compound & symmetry & case & functional & result & lab value \\
\hline
B4PAsSb2 & R3m & - & DFT-r2SCAN & lowest zone-center optical phonon frequency (negative if imaginary) 82.59 cm-1 & - \\
γ-indium monoselenide & - & under biaxial strain of -2% in the (0001) plane & r2SCAN+D3(BJ) & lowest zone-center optical phonon frequency (negative if imaginary) 40.52 cm-1; directionally averaged lattice thermal conductivity κL at 300 K 8.819 W/mK; phonon thermal conductivity κph in the plane normal to c at 300 K 12.45 W/mK; lattice thermal conductivity in the c direction at 300 K 1.547 W/mK; direction-averaged lattice contribution to the thermal conductivity at 300 K with every element isotopically pure 9.011 W/mK & unstrained InSe (R3m): thermal conductivity 8.5 W/(m K) (in the basal plane, 295 K, beam-offset time-domain thermoreflectance); unstrained InSe (γ, R3m): thermal conductivity 10.42 W/(m K) (in the basal plane), thermal conductivity 0.76 W/(m K) (along c) \\